Computed values

r²SCAN predicts that Ti6MoIr (I4/mmm, tetragonal) has a net spin moment of 0.00 μB per atom.

r²SCAN gives EuPdSn (Pnma, orthorhombic) an E_f of -0.86 eV atom⁻¹.

GGA-PBE gives OsPTe (P2_1/c, monoclinic) (non-spin-polarized) a cell volume per atom of 19.1 Å³/atom.

HSE predicts that Ra3Pr2O6 (R3, rhombohedral) (remark: 4f levels left out) has a calculated band-gap energy of 3.75 eV.

HSE predicts that CsCu2Cl3 (Cmcm, orthorhombic) has a calculated E_g^dir of 3.57 eV, a ρ of 3.59 g cm⁻³ and a decomposition energy (negative if stable) of -28 meV atom⁻¹. As measured, CsCu2Cl3 (Cmcm) has an optical gap of 4.33 eV (film, 90 K, optical absorption).

r²SCAN predicts that CaCuBi (P6_3/mmc, hexagonal) has a cell volume per atom of 24.8 Å³/atom.

r²SCAN predicts that KRuO3 (Fd-3m, cubic) has a cell volume per atom of 13.7 Å³/atom.

r²SCAN+rVV10 gives RbFeZnAs2 (I-4m2) a cell volume per atom of 23.2 Å³/atom.

GGA-PBE predicts that BeNiAlN2 (R3m, rhombohedral) has a net spin moment of 0.08 μB per atom.

r²SCAN+rVV10 predicts that ordered Cs0.5Li1.5HgS2 (P3m1, trigonal) has a net spin moment of 0.00 μB per atom.

r²SCAN+rVV10 gives RbOsCl6 (F-43m) an E_f of -1.15 eV atom⁻¹.

r²SCAN predicts that Mg2InO2(BO3) (Pm, monoclinic) has an E_f of -2.58 eV atom⁻¹.